When AlPS₄ (space group P-42c) (+2.4% equibiaxial strain in (001), other strain components zero) is calculated with PBE+D3(BJ), the mean distance to the nearest neighbour is 2.109 Å, the shortest distance from P to its first shell of neighbours is 2.075 Å and the longest distance from P to its first shell of neighbours is 2.075 Å. When the mercury aluminum gallium sulfide HgAlGaS₄ (space group P2) (+3% shear, axes [010] and [100]) is calculated with DFT (PBEsol), the mean distance to the nearest neighbour is 2.307 Å, the shortest distance from Hg to its first shell of neighbours is 2.532 Å and the longest distance from Hg to its first shell of neighbours is 2.551 Å. We ran DFT (PBEsol) on La2PtO4 (space group Fmmm) (on the lattice of La2NiO4) and found that its mean distance to the nearest neighbour is 2.021 Å and its mean distance from the Pt site to its 4 nearest neighbours is 1.913 Å. We ran DFT (PBEsol) on Li2Pt (space group P6/mmm) (remark: doubtful) and found that its mean distance to the nearest neighbour is 2.482 Å and its lattice constant a is 4.170 Å. Experimentally, it has a = 4.186, c = 2.661 Å (diffraction). We ran DFT (PBE) on intermetallic Mo₂CoAl (space group F-43m) (constrained to the Cr₂CoAl lattice) and found that its mean distance to the nearest neighbour is 2.481 Å and its mean distance from the Mo site to its 8 nearest neighbours is 2.481 Å. We ran DFT (PBEsol) on intermetallic Hf₂NiCu (space group Amm2) (+1.6% equibiaxial strain in (010), other strain components zero) and found that its mean distance to the nearest neighbour is 2.645 Å, its shortest distance from Hf to its first shell of neighbours is 2.698 Å and its longest distance from Hf to its first shell of neighbours is 2.784 Å. When Zn₅S₃Se₂ (space group Cm) (+3% uniaxial deformation along [001], cell otherwise fixed) is calculated with DFT (r2SCAN), the mean distance to the nearest neighbour is 2.380 Å, the shortest distance from S to its first shell of neighbours is 2.355 Å and the longest distance from S to its first shell of neighbours is 2.390 Å. We ran DFT (PBE) on Hg₂TeS (space group R-3m) (constrained to the Ga₂TeS lattice) and found that its mean distance to the nearest neighbour is 2.759 Å and its mean distance from the Hg site to its 6 nearest neighbours is 2.807 Å. When a sheet of GeO is calculated with DFT (PBEsol), the mean distance to the nearest neighbour is 1.943 Å, the height between the outermost atoms is 2.274 Å, the lattice constant a is 2.949 Å and the mean distance from the O site to its 3 nearest neighbours is 1.945 Å. We ran DFT (PBE) on the titanium tungsten silicide Ti₃WSi₈ (space group Amm2) (+2% uniaxial deformation along [100], cell otherwise fixed) and found that its mean distance to the nearest neighbour is 2.523 Å, its shortest distance from Ti to its first shell of neighbours is 2.589 Å and its longest distance from Ti to its first shell of neighbours is 2.820 Å. When PdNiGeSi (space group Pmc21) (+2.4% uniaxial strain along [100], other dimensions held) is calculated with DFT (LDA), the mean distance to the nearest neighbour is 2.347 Å, the shortest distance from Si to its first shell of neighbours is 2.333 Å and the longest distance from Si to its first shell of neighbours is 2.449 Å. When intermetallic InSn₃ (space group Fm-3m) (+1.6% uniaxial deformation along [111], cell otherwise fixed) is calculated with DFT (r2SCAN), the mean distance to the nearest neighbour is 3.288 Å, the shortest distance from Sn to its first shell of neighbours is 3.286 Å and the longest distance from Sn to its first shell of neighbours is 3.346 Å. When HgSn4S5 (space group I4/mmm) (on the lattice of PbSn4S5) is calculated with DFT (PBEsol), the mean distance to the nearest neighbour is 2.826 Å and the mean distance from the Hg site to its 6 nearest neighbours is 2.904 Å. When Ge2YGaTe5 (space group R3m) (on the lattice of Ge2BiGaTe5) is calculated with rev-vdW-DF2, the mean distance to the nearest neighbour is 2.891 Å and the mean distance from the Y site to its 6 nearest neighbours is 3.057 Å. We ran DFT (PBE) on CuGaTe2 (space group C2/m) (on the lattice of CuInTe2) and found that its mean distance to the nearest neighbour is 2.828 Å and its mean distance from the Ga site to its 6 nearest neighbours is 3.023 Å. When the gallium arsenide GaAs (space group P6₃mc) (constrained to the GaP lattice) is calculated with DFT (PBEsol), the mean distance to the nearest neighbour is 2.353 Å and the mean distance from the As site to its 4 nearest neighbours is 2.354 Å. When a sheet of HfSSe is calculated with DFT (PBEsol), the mean distance to the nearest neighbour is 2.590 Å, the height between the outermost atoms is 3.368 Å, the lattice constant a is 3.554 Å, the lattice constant b is 6.148 Å and the mean distance from the Hf site to its 6 nearest neighbours is 2.613 Å. We ran rev-vdW-DF2 on the chromium bromide CrBr₃ (space group R-3) (-1.5% equibiaxial strain in (0001), other strain components zero) and found that its mean distance to the nearest neighbour is 2.493 Å, its shortest distance from Cr to its first shell of neighbours is 2.493 Å and its longest distance from Cr to its first shell of neighbours is 2.494 Å. We ran DFT (r2SCAN) on the ruthenium tungsten vanadium oxide Ru₂WVO₈ (space group Cmmm) (constrained to the Hf₂WVO₈ lattice) and found that its mean distance to the nearest neighbour is 1.991 Å and its mean distance from the Ru site to its 6 nearest neighbours is 2.068 Å. We ran DFT (PBEsol) on the manganese iron nickel boride MnFe₂NiB₂ (space group Fmm2) (+3.6% shear, axes [100] and [010]) and found that its mean distance to the nearest neighbour is 2.109 Å, its shortest distance from Ni to its first shell of neighbours is 2.105 Å and its longest distance from Ni to its first shell of neighbours is 2.705 Å. We ran DFT (PBEsol) on a sheet of HfS2 (+0.75% biaxial strain in its plane) and found that its mean distance to the nearest neighbour is 2.539 Å, its height between the outermost atoms is 2.876 Å, its shortest distance from Hf to its first shell of neighbours is 2.539 Å and its longest distance from Hf to its first shell of neighbours is 2.539 Å. We ran DFT (PBE) on the zirconium titanium oxide ZrTi₃O₈ (space group C222) (+1.5% uniaxial deformation along [010], cell otherwise fixed) and found that its mean distance to the nearest neighbour is 1.961 Å, its shortest distance from Ti to its first shell of neighbours is 1.931 Å and its longest distance from Ti to its first shell of neighbours is 2.105 Å. We ran DFT (PBE) on Fe3TlTe3 (space group P63/m) (+2.4% uniaxial strain along [0001], other dimensions held) and found that its mean distance to the nearest neighbour is 2.706 Å, its shortest distance from Fe to its first shell of neighbours is 2.484 Å and its longest distance from Fe to its first shell of neighbours is 2.717 Å. When the lithium magnesium cadmium oxide Li₄MgCdO₄ (space group C2/m) (constrained to the Li₄MgGeO₄ lattice) is calculated with DFT (PBEsol), the mean distance to the nearest neighbour is 1.901 Å and the mean distance from the Cd site to its 4 nearest neighbours is 2.142 Å. When WMoS₂Te₂ (space group P-6m2) (+3.6% shear, axes [11-20] and [1-100]) is calculated with rev-vdW-DF2, the mean distance to the nearest neighbour is 2.570 Å, the shortest distance from S to its first shell of neighbours is 2.435 Å and the longest distance from S to its first shell of neighbours is 2.469 Å. When Hg₇S₄Se₃ (space group R3m) (constrained to the Cd₇S₄Se₃ lattice) is calculated with DFT (r2SCAN), the mean distance to the nearest neighbour is 2.576 Å and the mean distance from the Hg site to its 4 nearest neighbours is 2.596 Å. When beta-Si3N4 (space group P63/m) (+3% shear strain between [1-100] and [11-20]) is calculated with DFT (PBE), the mean distance to the nearest neighbour is 1.743 Å, the shortest distance from N to its first shell of neighbours is 1.738 Å and the longest distance from N to its first shell of neighbours is 1.754 Å. We ran PBE+D3(BJ) on TeSe₁₁ (space group C2) (+2.4% equibiaxial strain in (001), other strain components zero) and found that its mean distance to the nearest neighbour is 2.455 Å, its shortest distance from Se to its first shell of neighbours is 2.429 Å and its longest distance from Se to its first shell of neighbours is 2.623 Å. We ran DFT (PBE) on hexagonal LaCl₃ (space group P6₃/m) (-2.4% equibiaxial strain in (0001), other strain components zero) and found that its mean distance to the nearest neighbour is 2.932 Å, its shortest distance from Cl to its first shell of neighbours is 2.932 Å and its longest distance from Cl to its first shell of neighbours is 3.421 Å. When MgCuSe2 (space group P3m1) (+3% shear strain between [11-20] and [0001]) is calculated with DFT (PBE), the mean distance to the nearest neighbour is 2.461 Å, the shortest distance from Se to its first shell of neighbours is 2.435 Å and the longest distance from Se to its first shell of neighbours is 2.624 Å. When In₆NP₃Sb₂ (space group P3m1) (-2.4% uniaxial deformation along [1-100], cell otherwise fixed) is calculated with DFT (r2SCAN), the mean distance to the nearest neighbour is 2.498 Å, the shortest distance from P to its first shell of neighbours is 2.504 Å and the longest distance from P to its first shell of neighbours is 2.586 Å. We ran DFT (PBEsol) on the molybdenum titanium germanide MoTi₃Ge₄ (space group R3) (constrained to the MoMn₃Ge₄ lattice) and found that its mean distance to the nearest neighbour is 2.470 Å and its mean distance from the Ti site to its 13 nearest neighbours is 2.733 Å.